Calculated properties

Experimentally, Fe1 O2 Sr1 (P4/mmm) has an ordered moment of 3.6 μB (for Fe, at 10 K, by neutron diffraction, on a powder).
Q: What does HSE06 give for Fe1 O2 Sr1 [P4/mmm, tetragonal] (moments aligned ferromagnetically)?
A: The largest spin moment on one atom is 3.569 μB.

Q: What does PBE give for FeNiTi2O6 [R3] (-2% biaxial strain in the (0001) plane)?
A: The largest spin moment on one atom is 3.655 μB, the energy relative to the unstrained cell is 11.46 meV/atom and the mean in-plane stress, positive in tension is -6.257 GPa.

Q: What does PBE+U give for Mn3HgOF6 [P63mc]?
A: The largest spin moment on one atom is 4.670 μB.

Task: estimate the PBE+U result for Ca2CoAl3O8 [P21].
Answer: largest spin moment on one atom 3.030 μB